DFT results

Zr₅VAu₂ (P4̄m2)
functional: r2SCAN
remark: not the ground state
magnetic moment: 0.25 Bohr magnetons per atom

CuAl₃As₂S₂ (P4̄m2)
functional: r2SCAN
formation energy per atom: -0.78 eV per atom

LiCaIrH₆ (F4̄3m)
functional: r2SCAN
mean atomic volume: 9.5 Å³/atom

LiCd₂GaS₄ (I4̄2m)
functional: HSE06
calculated band gap Eg: 3.06 eV

L12 Pt₃Ag (Pm3̄m), under uniaxial strain of +1% in the [110] direction
functional: LAK
mean atomic volume: 16.7 Å³/atom
lab value: unstrained Pt3Ag (Pm-3m): volume = 14.83 Å³/atom (diffraction)

MnFe₂Ni (I4/mmm)
functional: r2SCAN
remark: doubtful: it relaxed to a cell whose proportions differ from the given one's by over 8%
DOS near EF (about ±0.2 eV): 0.723 states/eV per atom
average Fermi velocity: 3.796 10⁵ m/s
near-EF spin polarization: -53.17 %
largest atomic spin magnetic moment: 3.536 μ_B

ZrRuAg₂ (P4/mmm)
functional: PBEsol
C33: 228.8 GPa
C44: 85.32 GPa
Drude plasma energy ħω_p averaged over directions: 2.535 eV
free-carrier plasma energy in the ab plane: 2.422 eV
unscreened plasma frequency along c: 2.747 eV
direction-averaged resistivity scaling figure of merit (ρ0λ): 46.92 10⁻¹⁶ Ω m²

HgAg₂SiTe₄ (I4̄2m)
functional: PET-OMat-S+D3(BJ) (machine-learned potential)
C44: 16.19 GPa
Hill-averaged Poisson ratio: 0.372
speed of sound (longitudinal, polycrystalline): 3.111 km/s
transverse wave speed cT in a polycrystalline solid: 1.406 km/s
elastic-constant Debye temperature TD: 150.4 K

AgSb (Fm3̄m)
functional: PBEsol
calculated band gap Eg: 0.00 eV

Cs2KNaOI2 (Immm)
functional: MACE-MPA-0 (machine-learned potential)
Hill shear modulus: 6.01 GPa
modulus of elasticity (Hill average): 15.71 GPa
highest Gamma-point phonon wavenumber of the calculated cell: 248.3 cm⁻¹
Hill-averaged Poisson ratio: 0.307
speed of sound (longitudinal, polycrystalline): 2.408 km/s
transverse wave speed cT in a polycrystalline solid: 1.272 km/s

Hf2ZrRh (P4/mmm), -0.8% uniaxial strain along [110]
functional: SG4
remark: without LO-TO splitting
highest-frequency Γ mode without LO–TO splitting: 188 cm⁻¹

TaNiAs (P6̄2m)
functional: PBEsol
C33: 253.2 GPa
C44: 88.12 GPa
Hill-averaged Poisson ratio: 0.350
speed of sound (longitudinal, polycrystalline): 4.959 km/s
transverse wave speed cT in a polycrystalline solid: 2.383 km/s
elastic-constant Debye temperature TD: 331.9 K

RhPdAs (P4/nmm)
functional: HSE06
DOS near EF (about ±0.2 eV): 0.118 states/eV per atom
Hill shear modulus: 54.87 GPa
modulus of elasticity (Hill average): 148.8 GPa
C11: 231.3 GPa
C12: 130.8 GPa
C13: 127.0 GPa

Ga₂GeS (I4̄2d), at a pressure of 4 GPa
functional: r2SCAN
remark: without LO-TO splitting
highest-frequency Γ mode without LO–TO splitting: 315 cm⁻¹

MnHfF₆ (P1̄)
functional: PBEsol
formation energy per atom: -3.21 eV per atom

SrSnHgO₂Br₂ (Cm)
functional: r2SCAN
static dielectric constant ε0: 17.9